Calculated properties

Calculations on cubic BaBr₂ (No. 225) (using the BaCl₂ cell parameters) with DFT-PBE (remark: without LO-TO splitting) yield a highest zone-center phonon frequency of 127 cm⁻¹.
Calculations on orthorhombic BiO₆Sr₂Ta (No. 25) (P = 8 GPa) with DFT-HSE06 yield a calculated smallest direct gap of 3.063 eV.
With PBE+D3(BJ), we obtain for hexagonal MoNbS₄ (No. 187) (uniaxially strained by +0.5% along [1-100]) a volume of 18.0 Å³ per atom.
With DFT-PBE, we obtain for monoclinic HfO₄Zr (No. 13) (remark: doubtful) a hole mass (harmonic mean over directions) of 1.160 m_e.
With PET-OMat-S+D3(BJ) (machine-learned potential), we obtain for tetragonal AlInSb₂ (No. 115) a bulk modulus of 45 GPa.
Calculations on hcp Ni with DFT-PBE yield a density of states within about 0.2 eV of the Fermi level of 2.088 states/eV per atom, a spin polarisation near the Fermi level of -83.39 %, a shear modulus (Hill average) of 77.87 GPa, a Young's modulus (Hill average) of 206.2 GPa, a largest spin moment on one atom of 0.620 μB and an energy relative to the fcc structure of 28.12 meV/atom. In experiments on Ni (Fm-3m), the shear modulus is 77 GPa, the Young's modulus is 210 GPa (approximate) and the ordered moment is 0.62 μB (for Ni, neutron scattering).
With GFN1-xTB (tight binding), we obtain for B20 CoSi (P213) a volume of 11.5 Å³ per atom.
With PBE+D3(BJ), we obtain for Zr2S3Se (P-3m1) a formation energy of -1.58 eV per atom.
Calculations on hexagonal AgAl₂CuO₄ (No. 187) (P = 9 GPa) with DFT-PBEsol yield a volume of 10.0 Å³ per atom.
Calculations on monoclinic Co₂GePt₂Si₃ (No. 6) with DFT-PBEsol (remark: doubtful: it includes the strain energy of another functional's geometry) yield a formation energy of -0.62 eV per atom.
With DFT-PBEsol, we obtain for monoclinic Hf₂N₄TiZr (No. 10) a volume of 11.0 Å³ per atom.
Calculations on InGa2Sb3 (Imm2) with DFT-r2SCAN yield a formation energy of -0.23 eV per atom.
With PBEsol+D3(BJ), we obtain for rhombohedral BaO₂Sr (No. 166) (biaxially strained by -3% in the (0001) plane) a hole mass (harmonic mean over directions) of 1.287 m_e, an energy relative to the unstrained cell of 16.43 meV/atom and a mean in-plane stress, positive in tension of -4.980 GPa.
Calculations on wurtzite-derived GeMgN₂ (biaxially strained by -2.25% in the (001) plane) with DFT-PBE yield a volume of 11.7 Å³ per atom.
Calculations on Mo2Se3Te (P3m1) (-0.5% uniaxial strain along [11-20]) with HSE06@PBE yield a calculated smallest direct gap of 1.715 eV. Experimentally, Mo2Se3Te (alloy, P63/mmc) has an optical gap of 1.42 eV (1 layer, photoluminescence peak).
With DFT-PBE, we obtain for Ba2SrTi3O9 (P4mm) a mean electron effective mass of 0.64 electron masses.
Calculations on monoclinic Cd₆Mg₂S₃Se₅ (No. 8) (biaxially strained by -2% in the (001) plane) with DFT-r2SCAN yield a hole mass (harmonic mean over directions) of 0.419 m_e, an energy relative to the unstrained cell of 5.054 meV/atom and a mean in-plane stress, positive in tension of -1.415 GPa.
Calculations on tetragonal GeO₅W (No. 107) (P = 20 GPa) with PBE+SOC yield a volume of 14.3 Å³ per atom.
Calculations on orthorhombic GeSi₄Sn₃ (No. 35) (biaxially strained by -0.8% in the (001) plane) with DFT-r2SCAN yield a density of states within about 0.2 eV of the Fermi level of 0.019 states/eV per atom, an energy relative to the unstrained cell of 1.288 meV/atom and a mean in-plane stress, positive in tension of -0.972 GPa.
With DFT (LDA), we obtain for SiGe (P3m1) (+3.6% uniaxial strain along [11-20], other dimensions held) (remark: doubtful: the gap is so narrow that the bands may be crossed or inverted) a calculated smallest direct gap of 0.224 eV.
Calculations on hexagonal close-packed Zn with PET-OMat-S (machine-learned potential) (remark: doubtful: it relaxed to a cell whose proportions differ from the given one's by over 8%) yield a lowest optical phonon at the zone centre (negative if imaginary) of 64.84 cm⁻¹.
Calculations on HfTiZr2O8 (I-42m) (-1.5% biaxial strain in the (110) plane) with DFT-PBE yield a lowest optical phonon at the zone centre (negative if imaginary) of 79.82 cm⁻¹, a mean electronic relative permittivity of 5.617 and a long-wavelength refractive index (mean over directions) of 2.370.
With DFT-PBEsol, we obtain for GeSi8C (Imm2) (remark: doubtful: it includes the strain energy of another functional's geometry) a formation energy of 0.18 eV per atom.
Calculations on trigonal S₂Se₄Sn₃ (No. 156) with SevenNet-0 (machine-learned potential) (remark: doubtful: it includes the strain energy of another functional's geometry) yield a formation energy of -0.35 eV per atom.
With HSE06@PBE, we obtain for monoclinic As₂Se₃ (No. 12) a calculated band gap of 0.92 eV. Experiment gives As2Se3 (amorphous) an optical gap of 1.75 eV (approximate).
With DFT-PBE, we obtain for delta-MoN (P63mc) (+1.5% uniaxial strain along [0001]) a volume of 10.2 Å³ per atom. As measured, unstrained MoN (P63mc) has a volume of 10.01 Å³/atom (diffraction).
Calculations on CoNi3Si4 (Pmc21) (+2.4% biaxial strain in the (001) plane) with DFT-PBE yield a longest distance from Si to its first shell of neighbours of 2.662 Å and a strain normal to the (001) plane of -2.259 %.
With PET-OMAD-S+D3(BJ) (machine-learned potential), we obtain for W3MoS8 (Imm2) (+2.25% biaxial strain in the (010) plane) a volume of 17.1 Å³ per atom.
Calculations on rhombohedral AlAs₄Ga₄Sb (No. 160) with GFN1-xTB (tight binding) yield a shear modulus (Hill average) of 25.13 GPa, a Young's modulus (Hill average) of 65.72 GPa, an elastic constant C11 of 93.98 GPa, an elastic constant C12 of 42.74 GPa, an elastic constant C13 of 33.26 GPa and an elastic constant C33 of 106.6 GPa.
With DFT-r2SCAN, we obtain for SnSi4C5 (I-4m2) (+5.4% shear strain between [100] and [001]) (remark: without LO-TO splitting) a highest zone-center phonon frequency of 901 cm⁻¹.
Calculations on tetragonal Cu₄NiZn₅ (No. 123) (biaxially strained by -0.8% in the (001) plane) with DFT-PBE yield a lattice constant a of 2.701 Å, a lattice constant c of 17.66 Å, a density of 8.244 g/cm³, a mean distance to the nearest neighbour of 2.590 Å, a shortest distance from Zn to its first shell of neighbours of 2.529 Å and a longest distance from Zn to its first shell of neighbours of 2.701 Å.
Calculations on In4Sb3P (P-43m) with DFT-PBEsol yield a volume of 32.5 Å³ per atom.